DFT results

When chalcopyrite silver indium sulfide (under uniaxial strain of -1% in the [100] direction) is calculated with GGA-PBEsol, the atomic volume is 23.8 Å^3/atom. Experimentally, unstrained AgInS2 (I-42d) has a volume of 24.16 Å³/atom (diffraction).
When Ga4AlAsSb4 in R3m is calculated with SevenNet-0 (machine-learned potential), the atomic volume is 28.8 Å^3/atom.